Calculated properties

According to MACE-MPA-0 (machine-learned potential), Co2CuAl3 (C2/m) has an average volume per atom of 12.0 Å^3/atom. At the HSE06 hybrid DFT level, corundum-type V₂O₃ (+1.6% strain applied along the [0001] axis) shows an average volume per atom of 10.2 Å^3/atom. In experiments on unstrained V2O3 (R-3c), the volume is 9.91 Å³/atom (diffraction). At the HSE06 hybrid DFT level, monoclinic CuScO₂ (C2/m, #12) shows an average volume per atom of 12.8 Å^3/atom. In the lab, CuScO2 (P63/mmc) shows a volume of 12.77 Å³/atom (100 K, diffraction). At the r2SCAN+D3(BJ)-ATM+SOC level, monoclinic PtSSe (C2/m, #12) (biaxially strained by -1.2% in the (100) plane) shows an average volume per atom of 21.3 Å^3/atom. According to r2SCAN meta-GGA, triclinic ordered In₂STe₁.₅Se₀.₅ (P1, #1) (biaxially strained by -2% in the (010) plane) has an average volume per atom of 32.1 Å^3/atom. According to DFT-LDA, orthorhombic AlKSeTe (I2₁2₁2₁, #24) (+3.6% strain applied along the [010] axis) has an average volume per atom of 30.7 Å^3/atom. At the DFT (PBEsol) level, monoclinic Nb₂BaO₆ (C2/m, #12) shows an average volume per atom of 15.5 Å^3/atom. Experiment gives Nb2BaO6 (P21/c) a volume of 13.86 Å³/atom (diffraction). According to LAK, Ti4N (Pm-3m) has an average volume per atom of 14.9 Å^3/atom. According to DFT (PBEsol), cubic RuNbAs (F4̄3m, #216) has an average volume per atom of 17.1 Å^3/atom. At the DFT (PBEsol) level, SrGa4S7 (C2/c) shows an average volume per atom of 24.0 Å^3/atom. At the HSE06 hybrid DFT level, cubic InHgSc₂ (Fm3̄m, #225) shows an average volume per atom of 22.0 Å^3/atom. At the DFT (PBEsol) level, Ti2Ni2GeSi (R3m) shows an average volume per atom of 14.3 Å^3/atom. At the HSE06 hybrid DFT level, orthorhombic TlAgSe (Pnma, #62) (biaxially strained by -0.8% in the (010) plane) shows an average volume per atom of 24.9 Å^3/atom. Experimentally, unstrained TlAgSe (Pnma) has a volume of 25.11 Å³/atom (diffraction). According to HSE06 hybrid DFT, Ir2ZnAl (P4/mmm) has an average volume per atom of 13.4 Å^3/atom. At the PET-MAD-S 1.6 (machine-learned potential) level, monoclinic GaNa₄ICl₄ (C2/m, #12) shows an average volume per atom of 25.4 Å^3/atom. According to r2SCAN meta-GGA, triclinic ordered Cd₀.₅Zn₀.₅SiSb₀.₅P₁.₅ (P1, #1) (pressurized to 4 GPa) has an average volume per atom of 21.0 Å^3/atom. According to optB86b-vdW, tetragonal AlMnSi (I4/mmm, #139) has an average volume per atom of 13.6 Å^3/atom. According to PET-MAD-S 1.6 (machine-learned potential), Li2ScTlS2Se2 (P1) (-1.5% uniaxial strain along [010]) has an average volume per atom of 24.9 Å^3/atom. At the PET-OMat-S+D3(BJ) (machine-learned potential) level, BeZn2S3 (R3m) shows an average volume per atom of 17.6 Å^3/atom. According to DFT (PBEsol), Cu2MnGeSe3Te (Cm) has an average volume per atom of 22.8 Å^3/atom. At the HSE06 hybrid DFT level, hexagonal AuInO₂ (P6₃/mmc, #194) shows an average volume per atom of 14.7 Å^3/atom. According to PET-OMat-S (machine-learned potential), monoclinic Ba₂N₂Cl (C2/c, #15) has an average volume per atom of 24.6 Å^3/atom. At the MACE-MPA-0+D3(BJ) (machine-learned potential) level, triclinic ZnSbSe₂S (P1̄, #2) shows an average volume per atom of 24.3 Å^3/atom. According to r2SCAN meta-GGA, monoclinic Ga₃AlN₃As (Cm, #8) has an average volume per atom of 13.6 Å^3/atom. According to r2SCAN+rVV10, orthorhombic PdTa₄ (Fmmm, #69) has an average volume per atom of 17.3 Å^3/atom. According to r2SCAN meta-GGA, orthorhombic ordered In₀.₇₅Ga₀.₂₅Sb₀.₂₅As₀.₇₅ (Amm2, #38) has an average volume per atom of 28.6 Å^3/atom. At the r2SCAN meta-GGA level, Pb2Mg2S3Se (Pmm2) shows an average volume per atom of 29.5 Å^3/atom. According to PET-MAD-S 1.6 (machine-learned potential), orthorhombic TlKSeS (Ima2, #46) (+0.75% strain applied along the [010] axis) has an average volume per atom of 28.2 Å^3/atom. At the DFT (PBEsol) level, orthorhombic Al₃CuRu₂ (Cmmm, #65) shows an average volume per atom of 13.0 Å^3/atom. At the LAK level, zinc-blende InSb (F-43m) shows an average volume per atom of 37.6 Å^3/atom. As measured, it has a volume of 33.98 Å³/atom (diffraction). According to SCAN+rVV10, hexagonal Ga₃ScO₆ (P6̄m2, #187) has an average volume per atom of 10.9 Å^3/atom. According to DFT (PBEsol), tetragonal MgAgCsTe₂ (I4̄m2, #119) has an average volume per atom of 32.1 Å^3/atom.